Calculated properties

Compound & Symmetry & Case & experiment & Theory & Remark & Result \\
\hline
CdY2Ag & P4/mmm & - & - & HISS & - & DOS within ~0.2 eV of EF 0.540 states/eV per atom; average Fermi velocity 5.752 10⁵ m/s \\
iron monoboride & Cmcm & +6.75% shear strain between [100] and [001] & unstrained FeB (Pnma): ordered moment = 1.1 μB (for Fe, 4 K, magnetisation) & HSE06 & doubtful: the cells may be in different spin or electronic states, so their differences needn't come from the stated change & DOS within ~0.2 eV of EF 0.259 states/eV per atom; DOS spin polarization near EF -23.54 %; maximum spin magnetic moment on a single atom 2.937 μ_B; strain energy Es 17.60 meV/atom; shearing stress 10.70 GPa \\
ScLi2Sb & P4/mmm & on the lattice of ScAg2Sb & - & PBEsol & - & DOS within ~0.2 eV of EF 0.345 states/eV per atom; average Fermi velocity 3.974 10⁵ m/s; free-carrier plasma energy averaged over all directions 2.947 eV; basal-plane Drude plasma energy ħω_p 3.354 eV; free-carrier plasma energy in the c direction 1.884 eV; product of resistivity and electron mean free path, averaged over directions 25.84 10⁻¹⁶ Ω m² \\
cubic Pt3Al & - & -0.8% biaxial strain in the (110) plane & - & r²SCAN+SOC & - & DOS within ~0.2 eV of EF 0.606 states/eV per atom; average Fermi velocity 3.671 10⁵ m/s; strain energy Es 2.475 meV/atom; mean in-plane stress σ∥ (positive = tensile) -3.394 GPa \\